Computed values

- Cs2BaCaZnSe4 (space group Cm), (010) plane strained biaxially by +3%, remaining dimensions unchanged: GGA-PBEsol (remark: without LO-TO splitting) highest optical phonon frequency at Γ 248 cm⁻¹
- MgNiO2 (space group P4/mmm): rigid-ion Morse (force field) (remark: without LO-TO splitting) highest optical phonon frequency at Γ 661 cm⁻¹
- AlPbO3 (space group P-31m): GGA-PBEsol (remark: without LO-TO splitting) highest optical phonon frequency at Γ 663 cm⁻¹
- SrMgAu2Si2 (space group P-3m1): SevenNet-0 (machine-learned potential) (remark: without LO-TO splitting) highest optical phonon frequency at Γ 266 cm⁻¹
- MgAg6Al (space group P-6m2): MACE-MPA-0 (machine-learned potential) (remark: without LO-TO splitting) highest optical phonon frequency at Γ 210 cm⁻¹
- AlBN2 (space group Pmn2_1), P = 4 GPa: GGA-PBEsol (remark: without LO-TO splitting) highest optical phonon frequency at Γ 1009 cm⁻¹
- Rh2PdZn3 (space group P4/mmm): GGA-PBEsol (remark: without LO-TO splitting) highest optical phonon frequency at Γ 232 cm⁻¹
- ZrAuCu4 (space group F-43m), +0.8% equibiaxial strain in (111): GGA-PBEsol (remark: without LO-TO splitting) highest optical phonon frequency at Γ 331 cm⁻¹
- Na2TiTeO6 (space group Fm-3m): MACE-MPA-0 (machine-learned potential) (remark: without LO-TO splitting) highest optical phonon frequency at Γ 812 cm⁻¹
- Pb2Fe2OS2F2 (space group I4/mmm), at 2 GPa: GGA-PBEsol (remark: without LO-TO splitting) highest optical phonon frequency at Γ 558 cm⁻¹
- Ca2YS3 (space group P-3m1): HSE (remark: without LO-TO splitting) highest optical phonon frequency at Γ 310 cm⁻¹
- MgZnSn2As4 (space group I-4): PBEsol+D3(BJ) (remark: without LO-TO splitting) highest optical phonon frequency at Γ 332 cm⁻¹
- Ag4IrCu (space group I422): r²SCAN (remark: without LO-TO splitting) highest optical phonon frequency at Γ 271 cm⁻¹
- In3PAsSb (space group Cm): r²SCAN (remark: without LO-TO splitting) highest optical phonon frequency at Γ 303 cm⁻¹
- Ca2Ir3As (space group R-3m): r²SCAN (remark: without LO-TO splitting) highest optical phonon frequency at Γ 258 cm⁻¹
- RbKCsRhH6 (space group P3m1): r²SCAN (remark: without LO-TO splitting) highest optical phonon frequency at Γ 1820 cm⁻¹
- skippenite (Bi2Se2Te) (space group R-3m), +3.6% shear strain between [1-100] and [11-20]: DFT-LDA (remark: without LO-TO splitting) highest optical phonon frequency at Γ 171 cm⁻¹; vs experiment: unstrained Bi2Se2Te (rhombohedral tetradymite-type, R-3m): highest zone-centre phonon = 159 cm⁻¹ (300 K, polarised micro-Raman)
- Mg4MnSe2Te3 (space group Imm2), on the lattice of Cd4MnSe2Te3: GGA-PBEsol (remark: without LO-TO splitting) highest optical phonon frequency at Γ 286 cm⁻¹
- TaNi2 (space group Immm): PET-OMAD-S (machine-learned potential) (remark: without LO-TO splitting) highest optical phonon frequency at Γ 248 cm⁻¹
- Mo3Ag (space group P2/m): HSE (remark: without LO-TO splitting) highest optical phonon frequency at Γ 245 cm⁻¹
- zinc-blende strontium oxide: HISS (remark: without LO-TO splitting) highest optical phonon frequency at Γ 331 cm⁻¹; vs experiment: SrO (Fm-3m): highest zone-centre phonon = 227 cm⁻¹ (infrared dielectric response)
- Cd3Zn2Se4Te (space group Cm): Stillinger-Weber (force field) (remark: without LO-TO splitting) highest optical phonon frequency at Γ 306 cm⁻¹
- Cs4OI2 (space group I4/mmm): GGA-PBEsol (remark: without LO-TO splitting) highest optical phonon frequency at Γ 208 cm⁻¹
- Li6NCl3 (space group P-3m1): GGA-PBEsol (remark: without LO-TO splitting) highest optical phonon frequency at Γ 669 cm⁻¹